DFT results

boron monoarsenide (space group Fmm2, orthorhombic) by rev-vdW-DF2 -> cell parameter a 3.393 Å, c-axis lattice parameter 5.859 Å, ρ 3.784 g/cc, mean NN distance 1.955 Å [lab value: BAs (zincblende, F-43m): density = 5.22 g/cm³ (300 K)]
PbSiGe₆ (space group Amm2, orthorhombic), -1.6% strain applied along the [010] axis by GFN1-xTB (tight binding) -> volume 25.9 Å³/atom
indium aluminum nitride InAlN₂ (space group P3m1, trigonal) by DFT-r2SCAN -> theoretical band gap Eg 0.60 eV [lab value: Al0.5In0.5N (alloy, wurtzite, P63mc): optical gap = 2.56 eV (film, sputtered on sapphire, degenerate n-type 10^20-10^21 cm-3, Burstein-Moss shifted)]
TaWTe4 (space group P-6m2) by DFT (LDA) (remark: doubtful: it includes the strain energy of another functional's geometry) -> ΔHf -0.20 eV per atom
InGa3Sb2P6 (space group P-4m2) by PET-OMAD-S (machine-learned potential) -> softest optical mode frequency at q = 0 (negative if unstable) -25.32 cm^-1
TiMnO₂Br₂ (space group Pmm2, orthorhombic), uniaxial ε_[100] = +2%, ε⊥ = 0 by DFT (LDA) -> largest atomic spin magnetic moment 4.575 μ_B, strain energy Es 3.268 meV per atom, stress along the uniaxial loading direction (positive for tension) 2.941 GPa
K3Cl2I (space group P-6m2) by SevenNet-l3i5+D3(BJ) (machine-learned potential) -> ΔHf -1.96 eV per atom
platinum monogermanide (space group P3̄m1, trigonal), keeping the SnGe lattice by DFT-r2SCAN -> mean NN distance 2.469 Å, mean bond length between the Pt site and its 4 nearest neighbours 2.499 Å
Ge₂SiN₄ (space group I4̄2d, tetragonal), (100) in-plane biaxial strain of -1.5% by DFT-r2SCAN -> strain energy Es 4.739 meV per atom, mean in-plane stress (negative in compression) -4.560 GPa
In3Ga2AlP6 (space group Cm), +2% uniaxial strain along [100] by DFT-r2SCAN -> longest Ga bond length in the first coordination shell 2.438 Å, average strain perpendicular to the loading direction -0.431 %
Sc₂Se₂Te (space group R3m, rhombohedral) by MS2 -> effective mass of electrons 0.45 m_e
arsenous iodide (space group R3̄, rhombohedral), under an applied pressure of 2 GPa by DFT (LDA) -> theoretical lowest direct band-gap energy E_dir 1.774 eV
vanadium chromium nitride VCr₂N₃ (space group P6̄m2, hexagonal) by SevenNet-0 (machine-learned potential) -> C44 89.91 GPa, ν (Hill average) 0.368, polycrystalline longitudinal elastic wave velocity vl 8.783 km s⁻¹, polycrystalline shear wave velocity 4.014 km s⁻¹, θD^el 660.8 K
Sn₂SSe (space group Pmn2₁, orthorhombic), -1% strain applied along the [001] axis by vdW-DF-C09 -> theoretical lowest direct band-gap energy E_dir 1.011 eV
lithium manganese dioxide (space group P1̄, triclinic), (001) in-plane biaxial strain of -3% by DFT-HSE06 -> theoretical band gap Eg 3.65 eV
FeMnCdPb (space group P4mm), at 6 GPa by DFT-PBEsol -> volume 16.3 Å³/atom
lanthanum lead zirconium oxide La₂PbZrO₆ (space group R3̄, rhombohedral) by DFT-PBEsol -> θD^el 334.3 K
LaBaLiTeO₆ (space group F4̄3m, cubic), under an applied pressure of 4 GPa by HSE06@PBE -> theoretical band gap Eg 5.75 eV
Al₄Se₃S (space group P3m1, trigonal) by PBE+D3(BJ) -> softest optical mode frequency at q = 0 (negative if unstable) 22.18 cm^-1, mean clamped-ion dielectric constant 6.537
Ti₇C₂N₅ (space group C2/m, monoclinic), 52% unlike-species pairs, C2/m ordering by DFT-PBE -> volume 9.7 Å³/atom
wurtzite CdSe (space group P63mc) by DFT (LDA) -> volume 27.5 Å³/atom [lab value: volume = 28.05 Å³/atom (diffraction)]
W₂S₃Te (space group Imm2, orthorhombic), +1% strain applied along the [100] axis by rev-vdW-DF2 -> strain energy Es 1.201 meV per atom, stress along the uniaxial loading direction (positive for tension) 1.874 GPa
Ga2Al4PAs5 (space group Cm) by GFN1-xTB (tight binding) -> volume 22.2 Å³/atom
GaInSSe (space group R3m, rhombohedral), +3% strain applied along the [112̄0] axis by HSE06@PBE -> theoretical lowest direct band-gap energy E_dir 1.252 eV